First-principles data

CrTi2 (Cmcm, orthorhombic), at 4 GPa / r2SCAN / a-axis length: 3.045 angstrom / cell parameter along the b axis: 12.69 angstrom / c-axis lattice parameter: 4.549 angstrom / volumetric mass density: 5.582 g/cc / average distance from each atom to its closest neighbor: 2.438 angstrom / distance from titanium to the closest atom in its first coordination shell: 2.431 angstrom
PdCsO6Br (P312, trigonal) / r2SCAN / a-axis length: 5.006 angstrom / c-axis lattice parameter: 6.826 angstrom / volumetric mass density: 4.654 g/cc / average distance from each atom to its closest neighbor: 1.962 angstrom
CsLiZnS2 (I-4m2) / r2SCAN / a-axis length: 4.044 angstrom / c-axis lattice parameter: 14.15 angstrom / volumetric mass density: 3.865 g/cc / average distance from each atom to its closest neighbor: 2.647 angstrom
TiRb2Cl4Br2 (I4/mmm, tetragonal), +1.6% biaxial strain in the (001) plane / HSE06 / a-axis length: 7.437 angstrom / c-axis lattice parameter: 10.26 angstrom / volumetric mass density: 3.046 g/cc / average distance from each atom to its closest neighbor: 2.677 angstrom / distance from chlorine to the closest atom in its first coordination shell: 2.337 angstrom / distance from chlorine to the furthest atom in its first coordination sphere: 2.337 angstrom
CsFrAt2 (P4/mmm, tetragonal) / r2SCAN / a-axis length: 6.731 angstrom / c-axis lattice parameter: 4.760 angstrom / volumetric mass density: 5.974 g/cc / average distance from each atom to its closest neighbor: 4.122 angstrom / distance from astatine to the closest atom in its first coordination shell: 4.122 angstrom / distance from astatine to the furthest atom in its first coordination sphere: 4.122 angstrom
In2AgPSe2 (I-4m2, tetragonal), -0.5% biaxial strain in the (001) plane / HSE06 / a-axis length: 4.183 angstrom / c-axis lattice parameter: 18.71 angstrom / volumetric mass density: 5.340 g/cc / average distance from each atom to its closest neighbor: 2.591 angstrom / distance from phosphorus to the closest atom in its first coordination shell: 2.553 angstrom / distance from phosphorus to the furthest atom in its first coordination sphere: 2.553 angstrom
HfTi2Os3Al6 (Imm2) / r2SCAN / a-axis length: 4.360 angstrom / cell parameter along the b axis: 13.08 angstrom / c-axis lattice parameter: 6.239 angstrom / volumetric mass density: 9.401 g/cc / average distance from each atom to its closest neighbor: 2.639 angstrom / average distance d_avg from Os to the 14 nearest atoms: 2.859 angstrom
InPt2Mg (I4/mmm, tetragonal), -1.5% biaxial strain in the (001) plane / r2SCAN / a-axis length: 4.120 angstrom / c-axis lattice parameter: 7.653 angstrom / volumetric mass density: 13.53 g/cc / average distance from each atom to its closest neighbor: 2.812 angstrom / distance from magnesium to the closest atom in its first coordination shell: 2.812 angstrom / distance from magnesium to the furthest atom in its first coordination sphere: 2.913 angstrom
MoHfS2Te2 (P-6m2, hexagonal) / r2SCAN+rVV10 / a-axis length: 3.530 angstrom / c-axis lattice parameter: 13.24 angstrom / volumetric mass density: 6.903 g/cc / average distance from each atom to its closest neighbor: 2.642 angstrom
Ga2Y2Se (C2/m, monoclinic) / r2SCAN / a-axis length: 7.119 angstrom / cell parameter along the b axis: 4.111 angstrom / c-axis lattice parameter: 7.988 angstrom / volumetric mass density: 5.895 g/cc / average distance from each atom to its closest neighbor: 2.750 angstrom / average distance d_avg from Ga to the 3 nearest atoms: 2.449 angstrom
Zr4O (Pm-3m) / r2SCAN / a-axis length: 4.552 angstrom / volumetric mass density: 6.707 g/cc / average distance from each atom to its closest neighbor: 2.464 angstrom
LaHfNbO6 (P-31c), +0.5% biaxial strain in the (0001) plane / r2SCAN / a-axis length: 5.420 angstrom / c-axis lattice parameter: 10.17 angstrom / volumetric mass density: 6.501 g/cc / average distance from each atom to its closest neighbor: 2.058 angstrom / distance from hafnium to the closest atom in its first coordination shell: 2.081 angstrom / distance from hafnium to the furthest atom in its first coordination sphere: 2.081 angstrom
kesterite Cu2ZnGeS4 (I-4) / HSE06 / a-axis length: 5.355 angstrom / c-axis lattice parameter: 10.56 angstrom / volumetric mass density: 4.314 g/cc / average distance from each atom to its closest neighbor: 2.275 angstrom / distance from sulfur to the closest atom in its first coordination shell: 2.241 angstrom / distance from sulfur to the furthest atom in its first coordination sphere: 2.342 angstrom [expt.: a = 5.343, c = 10.511 Å (295 K, neutron powder Rietveld refinement); Cu2ZnGeS4 (tetragonal): density 4.3561 g/cm³ (calculated from X-ray cell)]
PtSnHf2Se8 (P2/m, monoclinic), +1.2% uniaxial strain along [100] / r2SCAN+D3(BJ) / a-axis length: 6.542 angstrom / cell parameter along the b axis: 3.748 angstrom / c-axis lattice parameter: 12.17 angstrom / volumetric mass density: 7.247 g/cc / average distance from each atom to its closest neighbor: 2.625 angstrom / distance from selenium to the closest atom in its first coordination shell: 2.542 angstrom
xenotime-type LuPO4 / r2SCAN / a-axis length: 6.798 angstrom / c-axis lattice parameter: 5.964 angstrom / volumetric mass density: 6.506 g/cc / average distance from each atom to its closest neighbor: 1.658 angstrom / average distance d_avg from P to the 4 nearest atoms: 1.538 angstrom [expt.: a = 6.792, c = 5.955 Å (zircon), density 6.53 g/cm³]
Sn3Pb3S2Se4 (C2), +1% biaxial strain in the (010) plane / r2SCAN / a-axis length: 7.462 angstrom / cell parameter along the b axis: 12.87 angstrom / c-axis lattice parameter: 7.459 angstrom / volumetric mass density: 6.681 g/cc / average distance from each atom to its closest neighbor: 2.871 angstrom / distance from sulfur to the closest atom in its first coordination shell: 2.736 angstrom
ordered Ga0.25Al0.75P0.5Sb0.5 (R3m, rhombohedral) / r2SCAN / a-axis length: 4.116 angstrom / c-axis lattice parameter: 40.45 angstrom / volumetric mass density: 3.828 g/cc / average distance from each atom to its closest neighbor: 2.466 angstrom
RbCsSbF5 (Amm2, orthorhombic), +1.6% biaxial strain in the (100) plane / r2SCAN / a-axis length: 6.873 angstrom / cell parameter along the b axis: 6.662 angstrom / c-axis lattice parameter: 14.38 angstrom / volumetric mass density: 4.388 g/cc / average distance from each atom to its closest neighbor: 2.277 angstrom / distance from rubidium to the closest atom in its first coordination shell: 2.786 angstrom
AlInCaF6 (P312, trigonal) / r2SCAN / a-axis length: 5.573 angstrom / c-axis lattice parameter: 5.644 angstrom / volumetric mass density: 3.236 g/cc / average distance from each atom to its closest neighbor: 1.974 angstrom / mean F NN distance: 1.819 angstrom
ScAl3N4 (R3m) / r2SCAN / a-axis length: 3.166 angstrom / c-axis lattice parameter: 31.48 angstrom / volumetric mass density: 3.316 g/cc / average distance from each atom to its closest neighbor: 1.913 angstrom / distance from aluminum to the closest atom in its first coordination shell: 1.887 angstrom / distance from aluminum to the furthest atom in its first coordination sphere: 1.928 angstrom
γ′-GaSe (R-3m, rhombohedral), -1.5% biaxial strain in the (0001) plane / HSE06+D3 / a-axis length: 3.715 angstrom / c-axis lattice parameter: 24.67 angstrom / volumetric mass density: 5.023 g/cc / average distance from each atom to its closest neighbor: 2.443 angstrom / distance from gallium to the closest atom in its first coordination shell: 2.442 angstrom / distance from gallium to the furthest atom in its first coordination sphere: 2.445 angstrom [expt.: unstrained GaSe (hexagonal): density 5.03 g/cm³ (300 K)]
AgSbS (C2/m), at 3 GPa / r2SCAN / a-axis length: 7.218 angstrom / cell parameter along the b axis: 4.369 angstrom / c-axis lattice parameter: 8.600 angstrom / volumetric mass density: 6.411 g/cc / average distance from each atom to its closest neighbor: 2.493 angstrom / distance from antimony to the closest atom in its first coordination shell: 2.495 angstrom
Ga3Mg6Si2Ge (C2, monoclinic) / r2SCAN / a-axis length: 8.898 angstrom / cell parameter along the b axis: 9.557 angstrom / c-axis lattice parameter: 5.679 angstrom / volumetric mass density: 3.462 g/cc / average distance from each atom to its closest neighbor: 2.590 angstrom / β angle of the conventional unit cell: 106.0 degrees
BiTa2K3O9 (P-3m1, trigonal) / r2SCAN / a-axis length: 5.716 angstrom / c-axis lattice parameter: 7.007 angstrom / volumetric mass density: 6.971 g/cc / average distance from each atom to its closest neighbor: 2.165 angstrom